Calculated properties

In5BN6 (Pmm2) / DFT (PBE) / volume 14.2 Å3/atom
rutile stannic oxide, [001] axis strained by -3%, remaining dimensions unchanged / rigid-ion Morse (force field) / energy relative to the unstrained structure 14.94 meV per atom / tension-positive uniaxial stress -13.69 GPa
monoclinic Ti7ZrN8 (C2/m, monoclinic), under biaxial strain of -1% in the (001) plane / GFN1-xTB (tight binding) / energy relative to the unstrained structure 1.909 meV per atom / direction-averaged in-plane stress σip (positive for tension) -4.190 GPa
rhombohedral Al2ScGaN4 (R-3m, rhombohedral) / DFT (PBEsol) / theoretical density 5.008 g/cm3 / average nearest-neighbor distance 2.082 Å / a-axis lattice constant 2.979 Å / c lattice constant 29.07 Å / mean distance d_avg of the 6 nearest atoms from the Ga site 2.120 Å
B20 nickel monosilicide (P213, cubic), under uniaxial strain of -4.5% in the [111] direction / DFT (PBE) / volume 11.4 Å3/atom [expt.: unstrained NiSi (Pnma): volume = 12.15 Å³/atom (diffraction)]
tetragonal CoFe4 (I4/mmm, tetragonal) / r2SCAN+rVV10 (remark: doubtful: it includes the strain energy of another functional's geometry) / enthalpy of formation -0.10 eV atom⁻¹
B1 rubidium iodide, at 1 GPa / DFT (PBE) / total (electronic + ionic) dielectric constant 4.9 [expt.: RbI (Fm-3m) at ambient pressure: static permittivity = 4.91 (290 K)]
hexagonal ZrHfN2 (P-6m2, hexagonal), under biaxial strain of -1.2% in the (0001) plane / DFT (PBEsol) / volume 11.4 Å3/atom
rocksalt lead(II) selenide / PBEsol+SOC / volume 28.2 Å3/atom [expt.: volume = 28.67 Å³/atom (298 K, diffraction)]
hexagonal niobium phosphide (P-6m2, hexagonal) / DFT (PBEsol) / volume 15.7 Å3/atom
cubic Zn2SSe (F-43m, cubic) / DFT (PBE) / total-energy difference E − E(ordered R3m) -0.008 meV per atom
trigonal Al3B3N5As (P3m1, trigonal) / DFT-LDA (remark: doubtful: the cells may differ in a second way, such as a distortion that only some of them made, so their differences needn't come from the stated change) / DOS within ~0.4 eV of EF 0.096 states/eV per atom
orthorhombic ZrMoCSn (Pmm2, orthorhombic) / DFT-LDA / DOS within ~0.2 eV of EF 0.896 states/eV per atom / mean carrier speed at the Fermi energy 3.036 10⁵ m/s
tetragonal SnPb4Se5 (I4/mmm, tetragonal), under biaxial strain of -2% in the (001) plane / GFN1-xTB (tight binding) / volume 24.2 Å3/atom
Ta4MoWCo2 (P4/mmm), +0.75% biaxial strain in the (110) plane / CHGNet 0.3.0 (machine-learned potential) / energy relative to the unstrained structure 0.648 meV per atom / direction-averaged in-plane stress σip (positive for tension) 0.838 GPa
B2 PdTi / SevenNet-0 (machine-learned potential) / volume 16.1 Å3/atom [expt.: volume = 16.08 Å³/atom (diffraction)]
VW (Pm-3m) / PET-OMat-S (machine-learned potential) / energy relative to the Cmmm phase -7.03 meV per atom
ZrSSe, 2D sheet / DFT (PBE) / valence band maximum below the vacuum level 5.93 eV
ScGeBiS4, 2D sheet / DFT (r2SCAN) / average nearest-neighbor distance 2.645 Å / out-of-plane distance between the outermost atoms 9.387 Å / a-axis lattice constant 3.864 Å / mean distance between the S site and its first-shell neighbors 2.733 Å
Cd4S3Se (Amm2) / DFT (PBE) / a-axis lattice constant 4.242 Å / unit cell dimension b 8.487 Å / c lattice constant 12.00 Å / theoretical density 4.805 g/cm3 / average nearest-neighbor distance 2.582 Å / minimum distance from Cd to its nearest neighbors 2.563 Å
tetragonal zircon bismuth orthovanadate (I41/amd, tetragonal), under uniaxial strain of +2.4% in the [110] direction / DFT (PBE) / conduction-band effective mass 1.27 m_e
orthorhombic Ni2GeSi (Pmc21, orthorhombic), under biaxial strain of -2.4% in the (001) plane / MACE-MPA-0 (machine-learned potential) / volume 12.6 Å3/atom
trigonal AlGaN2 (P3m1, trigonal) / WC / calculated VBM–CBM gap 2.56 eV
rhombohedral SbFeO3 (R3c, rhombohedral) / hybrid DFT (HSE06) / calculated minimum direct band gap 3.114 eV / maximum atom-resolved spin moment 4.117 μB
monoclinic In4AsN3 (Cm, monoclinic) / DFT (r2SCAN) / enthalpy of formation 0.01 eV atom⁻¹
tetragonal TiCaO2S (P4/mmm, tetragonal) / MACE-MPA-0 (machine-learned potential) / elastic modulus C44 44.35 GPa / ν_VRH 0.258 / speed of sound (longitudinal, polycrystalline) 8.053 km/s / speed of sound (shear waves, polycrystal) 4.597 km/s / θD from the mean sound velocity 619.1 K
monoclinic Ta3Ti2C5 (C2/m, monoclinic) / DFT (PBE) / enthalpy of formation -0.81 eV atom⁻¹
trigonal SnSi5 (P3m1, trigonal), under biaxial strain of -0.5% in the (0001) plane / DFT (PBE) (remark: without LO-TO splitting) / highest phonon wavenumber at q = 0 (without LO–TO splitting) 479 cm^-1
alpha-lithium metaborate, under uniaxial strain of -1.5% in the [001] direction / DFT (PBEsol) / volume 9.1 Å3/atom [expt.: unstrained LiBO2 (P21/c): volume = 9.26 Å³/atom (diffraction)]
FeCoPdRh (Pmmm) / DFT-LDA / calculated VBM–CBM gap 0.00 eV
orthorhombic Ni3Fe2Mn (Pmma, orthorhombic), under uniaxial strain of -1.5% in the [001] direction / DFT (PBE) (remark: doubtful) / energy relative to the unstrained structure -0.545 meV per atom
TiTaAl6 (C2/m) / optB88-vdW / DOS within ~0.2 eV of EF 0.324 states/eV per atom